Computed values

Within r2SCAN, tantalum disilicide [C2/m] ([001] axis strained uniaxially by -2%) is found to have a mean atomic volume of 16 Å3/atom. In experiments on unstrained TaSi2 (P6422), the volume is 14.47 Å³/atom (diffraction). Ba1 Mg2 O8 P2 [P-3] ((0001)-plane biaxial strain: -2%) was studied in HSE03, where its calculated smallest direct gap equals 6.496 eV. Bi1 Co1 Rh2 [I4/mmm] was studied in WC, where its net spin moment equals 0.5 Bohr magnetons per atom. As2 Cs1 O8 Ta1 [C2/m] ((010)-plane biaxial strain: +1%) was studied in HSE06 (remark: doubtful), where its directionally averaged hole effective mass (harmonic mean) equals 4.174 m_e. Within BLYP, As2 La4 P1 Sb1 [Cmmm] is found to have a calculated electronic band gap of 0.0 eV. Co2 Ga1 Nb2 Sb1 [I-42d] was studied in PBEsol, where its formation energy from the elements equals -0.4 eV atom⁻¹. Within PBEsol, As2 Co1 Rh1 [Pmc21] is found to have a formation energy from the elements of -0.4 eV atom⁻¹. ScAu3O6 [P-1] was studied in PBEsol (remark: doubtful), where its mean electronic dielectric constant ε_∞ equals 7.260 and its directionally averaged long-wavelength refractive index equals 2.694. Within PET-OMat-S (machine-learned potential), Al1 Co1 Ru1 V1 [P4mm] is found to have a formation energy from the elements of -0.5 eV atom⁻¹. Au2 Ca1 Pb2 Sr1 [P-3m1] was studied in HSE06 (remark: doubtful: it includes the strain energy of another functional's geometry), where its formation energy from the elements equals -0.6 eV atom⁻¹. Within PBEsol, Co1 Ni2 Ru1 [Imm2] ([001] axis strained uniaxially by +0.75%) is found to have a net spin moment of 0.8 Bohr magnetons per atom. Within LDA, Sn2PtTe6 [P-3m1] (-3.6% biaxial strain in the (10-10) plane) is found to have a density of states within about 0.2 eV of the Fermi energy of 0.465 states/eV per atom. Ag4 Co2 Nb1 Ta1 [P-4m2] was studied in PET-OMat-S (machine-learned potential), where its mean atomic volume equals 16 Å3/atom. Pt1 V7 [I4/mmm] was studied in MACE-MPA-0 (machine-learned potential), where its elastic stiffness c44 equals 58.25 GPa, its VRH Poisson's ratio equals 0.366, its longitudinal wave velocity of the polycrystalline aggregate equals 5.917 km/s, its transverse elastic wave velocity in the polycrystal equals 2.721 km/s and its θ_D from the mean sound velocity equals 382.8 K. Nb2VPt [P42/mmc] (spins alternating (110) planes) was studied in PBEsol (remark: doubtful), where its maximum spin magnetic moment on a single atom equals 0.239 Bohr magnetons. Ni1 V1 [Amm2] was studied in HSE06 (remark: doubtful: it includes the strain energy of another functional's geometry), where its formation energy from the elements equals 0.0 eV atom⁻¹. Mg2 Mn1 Se3 [Imm2] was studied in PBEsol, where its lattice constant a equals 4.180 angstrom, its cell length b equals 12.47 angstrom, its c-axis length equals 5.871 angstrom, its density equals 3.694 g cm⁻³, its mean distance to the closest neighbouring atom equals 2.525 angstrom and its shortest bond length from Mn to its first coordination sphere equals 2.498 angstrom. Within r2SCAN, Ag2 Al2 Co1 [R3m] (opposite spins on successive (0001) layers) is found to have a net spin moment of 0.0 Bohr magnetons per atom. Ti4Si5Ge3 [Cm] was studied in rMS-RPBEl, where its density of states within about 0.4 eV of the Fermi energy equals 0.299 states/eV per atom. KNaCu2TeSe [P-3m1] was studied in PET-MAD-S 1.6 (machine-learned potential), where its formation energy from the elements equals -0.7 eV atom⁻¹. Within r2SCAN, Sc2Hg3Sb4 [P-43m] (+3.6% uniaxial strain along [110]) is found to have a mean atomic volume of 32 Å3/atom. Sc2CuC2 [C2/m] (-2% uniaxial strain along [001]) was studied in PBEsol, where its density of states within about 0.2 eV of the Fermi energy equals 0.436 states/eV per atom, its energy difference ΔE with respect to the unstrained lattice equals 1.319 meV/atom and its applied uniaxial stress (σ > 0 for tension) equals -1.714 GPa. Within rVV10, C4H8N2O4 [C2/m] (+3.6% [100]/[010] shear strain) (remark: doubtful) is found to have a directionally averaged hole effective mass (harmonic mean) of 5.429 m_e. Ba2Au2Sn [C2/c] was studied in SevenNet-0 (machine-learned potential), where its lowest optical phonon frequency at Γ (imaginary shown as negative) equals 27.23 1/cm.